[PET-OMat-S (machine-learned potential)] monoclinic Na₂BiSbTe₄ (C2/m, no. 12): volume = 33 Å³ per atom
[PET-MAD-S 1.6 (machine-learned potential)] 15R-ZnS, at 9 GPa: volume = 18 Å³ per atom [experimental value: ZnS (15-layer polytype, R3m) at ambient pressure: volume = 19.85 Å³/atom (diffraction)]